1. intermetallic Co$_{4}$Pt$_{2}$Ni (#12): MACE-MPA-0 (machine-learned potential) formation enthalpy -0.01 eV per atom
2. intermetallic RuCo$_{2}$Ni$_{2}$ (#166): GGA-PBE (remark: doubtful) formation enthalpy 0.10 eV per atom
3. Ag$_{3}$Sb (silver antimonide) (#59): r2SCAN+D4 (remark: doubtful: it includes the strain energy of another functional's geometry) formation enthalpy 0.04 eV per atom; vs experimental value: formation enthalpy = -0.001347 eV/atom (powder)
4. Cu3Sn (Pmmn): LDA (remark: doubtful: it includes the strain energy of another functional's geometry) formation enthalpy 0.07 eV per atom; vs experimental value: formation enthalpy = -32.8 kJ/mol (orthorhombic Cu3Ti type)
5. CaMgO$_{4}$ (calcium magnesium oxide) (#14): GGA-PBE (remark: doubtful: it includes the strain energy of another functional's geometry) formation enthalpy -1.81 eV per atom
6. vacancy-ordered double perovskite Cs$_{2}$SnCl$_{6}$: MS2 (remark: doubtful: it includes the strain energy of another functional's geometry) formation enthalpy -1.70 eV per atom
7. TaNbN2 (Amm2): SevenNet-0 (machine-learned potential) formation enthalpy -1.02 eV per atom
8. intermetallic RuPdZnPb (#99): PW91 (remark: doubtful: it includes the strain energy of another functional's geometry) formation enthalpy 0.06 eV per atom